compound & space group & system & method & remark & result & experimental value \\
\hline
rhombohedral graphite (carbon) & R3̄m & uniaxial [0001] strain of +2%, laterally clamped & r2SCAN+rVV10 & - & ⟨d_NN⟩ 1.419 Å; min. C–1NN distance 1.419 Å; maximum first-shell bond length around carbon 1.419 Å & - \\
cubic Zn₃BeS₄ & P4̄3m & - & HSEsol & - & volume per atom 17.9 Å³ per atom & - \\
tetragonal Fe₂UGe₂ & I4/mmm & uniaxially strained by +1% along [001] & TM & - & mean density of states in a window of roughly ±0.2 eV centred on E_F 0.857 states/eV per atom; maximum spin magnetic moment on a single atom 0.000 Bohr magnetons & - \\
rhombohedral strontium hexafluoroplumbate (SrPbF₆) & R3̄ & using the BaPbF₆ cell parameters & rev-vdW-DF2 & - & CBM effective mass 0.69 m_e & - \\
tetragonal Ir₆CrV & P4/mmm & - & GGA-PBEsol & - & mean density of states in a window of roughly ±0.2 eV centred on E_F 0.726 states/eV per atom; spin polarization near the Fermi level 36.59 %; maximum spin magnetic moment on a single atom 1.533 Bohr magnetons & - \\
cubic Cu₇Fe & Fm3̄m & - & GGA-PBEsol & - & mean density of states in a window of roughly ±0.2 eV centred on E_F 0.895 states/eV per atom; spin polarization near the Fermi level -69.56 %; maximum spin magnetic moment on a single atom 2.410 Bohr magnetons & - \\
Pt5PbP & P4/mmm & -1.2% biaxial strain in the (110) plane & HSE06 & - & computed E_gap 0.00 eV & - \\
orthorhombic Pt₄Rh₃ & Immm & uniaxial [001] strain of +2.4%, laterally clamped & GGA-PBEsol & - & mean density of states in a window of roughly ±0.2 eV centred on E_F 1.812 states/eV per atom; energy relative to the unstrained structure 10.54 meV per atom; σ_uniaxial (tensile > 0) 9.275 GPa & - \\
monoclinic Nb₃TaGa₄O₁₆ & C2 & uniaxially strained by -2.4% along [001] & evGW0@r2SCAN & - & computed E_gap 5.20 eV & - \\
Ca3BeGe6 & Pm & - & GGA-PBEsol & - & mean density of states in a window of roughly ±0.2 eV centred on E_F 0.372 states/eV per atom & - \\
trigonal Fe₂SrSe₆ & P3̄1m & under an applied pressure of 0.5 GPa & GGA-PBEsol & doubtful: the cell's symmetry or starting geometry may have kept it from a lower structure & volume per atom 22.3 Å³ per atom & - \\
orthorhombic NbTi₂N₃ & Immm & (010)-plane biaxial strain: -3% & r²SCAN & - & maximum first-shell bond length around nitrogen 2.181 Å; out-of-plane strain ε_⊥ for the (010) orientation 1.303 % & - \\
hexagonal plutonium monosulfide (PuS) & P6₃/mmc & from an initial WZ structure & GGA-PBEsol & - & computed E_gap 0.00 eV & PuS (Fm-3m): band gap 0.24 eV \\
tetragonal NiPt₂Fe & P4/mmm & uniaxially strained by -1% along [100] & GGA-PBEsol & - & lattice parameter c 3.647 Å; density ρ 15.93 g/cm3; ⟨d_NN⟩ 2.623 Å; min. Fe–1NN distance 2.623 Å; maximum first-shell bond length around iron 2.686 Å; ⟨ε_⊥⟩ 0.378 % & unstrained NiPt2Fe (ferronickelplatinum, P4/mmm): a = 3.871, c = 3.635 Å, density 15.39 g/cm³ (calculated from X-ray cell) \\
cubic CoUBa₂O₆ & Fm3̄m & - & HSE06 & - & maximum spin magnetic moment on a single atom 2.584 Bohr magnetons & - \\
orthorhombic CuPd & Pmmn & - & GGA-PBEsol & doubtful: the average over energy may be far from the value at the Fermi level itself, and can even change the other way & mean density of states in a window of roughly ±0.2 eV centred on E_F 0.664 states/eV per atom & - \\
monoclinic Al₃InZn₂O₈ & Cm & - & HSE06@PBE & - & computed E_gap 4.15 eV & - \\
tetragonal Sn₅S₂SeTe₂ & I4mm & using the Ge₅S₂SeTe₂ cell parameters & HSE06 & - & computed E_gap 0.00 eV & - \\
orthorhombic Mg₂TeO₅ & Cmcm & - & PET-OMat-S (machine-learned potential) & - & bulk modulus B 118 GPa & - \\
CeRu2As2 & I4/mmm & -1% biaxial strain in the (001) plane & GGA-PBEsol & - & length of lattice vector a 4.101 Å; lattice parameter c 10.32 Å; density ρ 9.416 g/cm3; ⟨d_NN⟩ 2.566 Å; min. Ru–1NN distance 2.412 Å; maximum first-shell bond length around ruthenium 2.412 Å & unstrained CeRu2As2 (I4/mmm): a = 4.17, c = 10.387 Å (300 K, powder XRD) \\
C7H6ClNO4S & P-1 & -1% uniaxial strain along [001] & HSE12 & doubtful: the cell may not be fully relaxed & computed E_gap 3.98 eV & - \\
tetragonal ordered Ta₀.₈Nb₀.₂Mo & P4/mmm & - & SevenNet-l3i5 (machine-learned potential) & - & volume per atom 17.0 Å³ per atom & - \\
rhombohedral GaRu₂Mn & R3̄m & - & r²SCAN & - & net spin moment 0.00 μ_B/atom & - \\
triclinic SnTeS₄ & P1 & - & r2SCAN+D3(BJ) & - & volume per atom 23.9 Å³ per atom & - \\